Simulation summary

Formula & Space group & System & Theory & Remark & Result & experimental value \\
\hline
Cu6SnO8 & Fm-3m & - & DFT-PBEsol & without LO-TO splitting & maximum zone-center phonon frequency (no LO-TO splitting) 579 cm^-1 & - \\
LiCd2AlTe4 & I-42m, #121 & - & MACE-MPA-0+D3(BJ) (machine-learned potential) & - & Voigt–Reuss–Hill shear modulus 11.70 GPa; E_VRH 31.46 GPa; c11 41.84 GPa; c12 27.55 GPa; c13 30.73 GPa; c33 43.03 GPa & - \\
In3Ga3PAs5 & R3, #146 & - & DFT-PBEsol & - & heat of formation -0.2 eV/atom & - \\
SnS & P4/nmm & started as P4/nmm & r2SCAN+rVV10 & - & heat of formation -0.4 eV/atom & SnS (Pnma): formation enthalpy -100 kJ/mol (298 K) \\
K2Li3Br5 & C2/m & - & WC & - & electron effective mass m* 0.36 m_e & - \\
TiMoWO9 & P4mm, #99 & - & SevenNet-l3i5 (machine-learned potential) & - & softest optical mode frequency at q = 0 (negative if unstable) -149.4 cm^-1 & - \\
Ti3Fe2Pd & P4/mmm, #123 & biaxially strained by +3% in the (001) plane & DFT-PBEsol & - & volume 14 Å³/atom & - \\
ordered GeSe0.25S0.75 & Pm, #6 & ordering with Pm symmetry, 50% of pairs unlike & rev-vdW-DF2 & - & energy relative to the ordered Cm structure -1.585 meV atom⁻¹ & - \\
Ag4SiGeS6 & P1 & - & AM05 & - & electron effective mass m* 0.17 m_e & - \\
Ti6In2C & Fm-3m, #225 & - & DFT-r2SCAN & - & density of states N(E) averaged over approximately EF ± 0.2 eV 0.755 states/eV per atom; spin polarization near the Fermi level -2.72 %; highest spin magnetic moment among all atomic sites 0.711 μB & - \\
BaAg2SiSe2Te2 & Fmm2, #42 & - & DFT-PBEsol & - & heat of formation -0.6 eV/atom & - \\
MgSc2SiS6 & R-3 & - & DFT-r2SCAN & - & hole effective mass (harmonic mean over directions) 0.463 m_e; Voigt–Reuss–Hill shear modulus 35.93 GPa; E_VRH 92.12 GPa; c11 117.2 GPa; c12 43.63 GPa & - \\
Ti2Ta2CoAl7 & Imm2, #44 & biaxially strained by -0.5% in the (001) plane & PBEsol+DMFT & - & calculated band gap 0.0 eV & - \\
Mn2MoN & R3m, #160 & biaxially strained by -2% in the (11-20) plane & DFT-r2SCAN & - & density of states N(E) averaged over approximately EF ± 0.2 eV 0.723 states/eV per atom; average Fermi velocity 2.457 10⁵ m/s; spin polarization near the Fermi level -37.45 %; highest spin magnetic moment among all atomic sites 2.702 μB & - \\
CH3F2NOS & P-1, #2 & - & r2SCAN+D4 & - & electron effective mass m* 1.06 m_e & - \\
MoMnCrO6 & P312 & - & DFT-r2SCAN & not the ground state & density of states N(E) averaged over approximately EF ± 0.2 eV 0.213 states/eV per atom; spin polarization near the Fermi level 99.97 %; highest spin magnetic moment among all atomic sites 3.370 μB & - \\
wurtzite InP & P63mc & -1.6% biaxial strain in the (10-10) plane & DFT-HSE06 & - & calculated smallest valence-to-conduction band gap at the same k-point 1.558 eV; ΔE vs. the undeformed cell 5.658 meV atom⁻¹; average in-plane stress (tensile positive) -2.194 GPa & InP (P63mc): band gap 1.42 eV (nanostructure, 300 K, photoluminescence) \\
ordered In0.5Ga0.5S0.5Te0.5 & Ima2, #46 & at a pressure of 3 GPa & PBE0 & - & volume 25 Å³/atom & - \\
AgPbSeF & P4/nmm, #129 & biaxially strained by -2% in the (001) plane & DFT-r2SCAN & - & calculated band gap 1.6 eV & - \\
Na6PO5Br & F-43m, #216 & - & DFT-PBEsol & - & density 2.622 g/cm³; mean nearest-neighbor separation 2.051 Å; lattice parameter a 9.409 Å; average of the 3 shortest interatomic distances from the Na site 2.271 Å & - \\
YSeCl & Pmmn & - & HSE06+D3 & - & volume 29 Å³/atom & - \\
nitrous oxide & Pnma, #62 & - & mTASK & doubtful: the result may have an error that comes from the set-up or the analysis & electron effective mass m* 6.10 m_e & - \\
CO2 & R-3c & - & HSE06+D3 & - & lattice parameter a 10.08 Å; unit cell dimension c 12.41 Å; density 1.605 g/cm³; mean nearest-neighbor separation 1.162 Å; shortest center-to-vertex distance in the C coordination polyhedron 1.162 Å; longest C–neighbour distance in the first coordination sphere 1.162 Å & CO2 (cubic, Pa-3): density 1.56 g/cm³ (194 K) \\
W2TiS5Te & Cm, #8 & biaxially strained by -0.5% in the (001) plane & HSE06+D3 & - & volume 20 Å³/atom & - \\
TiS2 & Pa-3 & - & rSCAN & doubtful: it includes the strain energy of another functional's geometry & energy difference ΔE with respect to the C2/m phase 144.9 meV atom⁻¹ & - \\
double perovskite cesium sodium scandium chloride & Fm-3m, #225 & - & r2SCANh & - & calculated band gap 5.3 eV & - \\
DyPtPb & F-43m & - & MACE-MPA-0 (machine-learned potential) & not the ground state; without LO-TO splitting & maximum zone-center phonon frequency (no LO-TO splitting) 104 cm^-1 & - \\
Pb5SnS5Se & Pm & - & MS-PBEl & - & heat of formation -0.4 eV/atom & - \\
Sn6CSe2 & C2/m, #12 & - & PET-OMat-S (machine-learned potential) & - & volume 26 Å³/atom & - \\
IrCuAl2 & Cmme, #67 & at a pressure of 1.5 GPa & DFT-HSE06 & - & density of states N(E) averaged over approximately EF ± 0.2 eV 0.048 states/eV per atom & - \\
SmFe2C2 & I4/mmm, #139 & - & MACE-MPA-0 (machine-learned potential) & - & volume 12 Å³/atom & - \\
NaHgTe & C2/m, #12 & - & DFT (LDA) & - & calculated band gap 0.8 eV & - \\